formula	space group	case	theory	remark	result	experiment
orthorhombic thallium iodide	-	-	HSE06@PBE	-	theoretical lowest direct bandgap 2.534 eV	band gap 2.8 eV
GaPO4	I-4	(100) surface, 7.4 Å film	DFT (PBE)	-	IP 8.49 eV	-
orthorhombic silica (SiO$_{2}$)	Pna2$_{1}$	(010) face, 7.1 Å thick	DFT (PBEsol)	-	IP 7.98 eV	SiO2 (amorphous): ionisation energy 9.4 eV
cubic NaCu$_{2}$	Fd-3m	-	DFT (PBEsol)	-	DOS within ~0.4 eV of E$_{F}$ 0.282 states/eV per atom	-
alpha-HGaO2	Pnma	(010) surface, 7.4 Å film	MACE-MPA-0 (machine-learned potential)	-	specific surface energy 1.20 J/m²	-
monoclinic HfW$_{3}$O$_{8}$	C2/m	-	DFT (PBE)	-	DOS within ~0.4 eV of E$_{F}$ 0.422 states/eV per atom	-
hexagonal silicon carbide (SiC)	P6$_{3}$/mmc	(10-10) face, 12.4 Å thick	non-SCC DFTB (tight binding)	-	specific surface energy 1.43 J/m²	SiC (phase not stated): mean surface energy 2.8 J/m² (ceramic)
SrI2	Pnma	(001) surface, 8.5 Å film	DFT (PBE)	-	specific surface energy 0.31 J/m²	-
rhombohedral Mg$_{2}$SnSiO$_{6}$	R3	antimony-for-silicon substitution, site fraction 1/4	DFT (LDA)	doubtful: it includes the strain energy of another functional's geometry	substitution energy 6.56 eV	-
zinc-blende aluminum antimonide	-	(110) face, 11.0 Å thick	DFT (r2SCAN)	-	electron affinity (EA) 4.26 eV	electron affinity 3.6 eV ((110) face, photoelectric threshold minus the band gap)
trigonal WMoS$_{2}$Te$_{2}$	P3m1	neutral molybdenum-site vacancy, supercell size: 24 atoms, reference: pure elements	DFT (LDA)	doubtful: it includes the strain energy of another functional's geometry	E$_{f}$ 4.18 eV	-
PbSnTe2	R-3m	(11-20) surface, 9.0 Å film	DFT (PBE)	doubtful: it includes the strain energy of another functional's geometry	specific surface energy 0.20 J/m²	-
Pd	Fm-3m	(111) surface, 4.5 Å film	DFT (PBEsol)	-	specific surface energy 1.70 J/m²	Pd (fcc, Fm-3m): mean surface energy 2.1 J/m²
cubic strontium fluoride	Fm-3m	(111) face, 13.3 Å thick	PBEsol+D3(BJ)	-	electron affinity (EA) 0.58 eV	-
trigonal In$_{5}$GaP$_{6}$	P31m	(10-10) face, 18.7 Å thick	PET-MAD-S 1.6+D3(BJ) (machine-learned potential)	-	specific surface energy 0.81 J/m²	-
rhombohedral Sn$_{2}$CGe	R3m	(11-20) face, 7.9 Å thick	DFT (PBE)	-	specific surface energy 0.51 J/m²	-
hexagonal MgPb$_{2}$	P-6m2	(11-20) face, 5.2 Å thick	DFT (PBEsol)	-	DOS within ~0.2 eV of E$_{F}$ 0.425 states/eV per atom	-
hexagonal MoFeB	P-62m	-	LDA (VWN)	-	DOS within ~0.4 eV of E$_{F}$ 0.743 states/eV per atom; spin polarization near the Fermi level 5.27 %; largest on-site spin moment 1.004 μB	-
rhombohedral Li$_{2}$BiNbO$_{6}$	R-3	(11-20) face, 7.9 Å thick	DFT (r2SCAN)	-	theoretical lowest direct bandgap 1.562 eV	-
rhombohedral In$_{5}$P$_{3}$Sb$_{2}$	R3m	(11-20) face, 4.3 Å thick	PBE+D3(BJ)	-	IP 5.11 eV	-
orthorhombic TiNbO$_{4}$	Cmmm	(100) face, 9.9 Å thick	DFT (PBEsol)	-	DOS within ~0.2 eV of E$_{F}$ 0.439 states/eV per atom	-
trigonal Cs$_{2}$MgTiBr$_{6}$	P-3m1	-	PET-OMat-S (machine-learned potential)	-	Θ$_{D}$ (elastic) 110.3 K	-
trigonal CdSiNSb	P3m1	(11-20) face, 3.9 Å thick	DFT (PBEsol)	-	IP 4.95 eV	-
tetragonal TiMoN	I-4m2	-	MACE-MPA-0 (machine-learned potential)	-	stiffness matrix element C44 86.86 GPa; Poisson's ratio (Voigt–Reuss–Hill average) 0.319; speed of sound (longitudinal, polycrystalline) 6.585 km s⁻¹; isotropic aggregate V$_{S}$ 3.394 km s⁻¹; Θ$_{D}$ (elastic) 491.4 K	-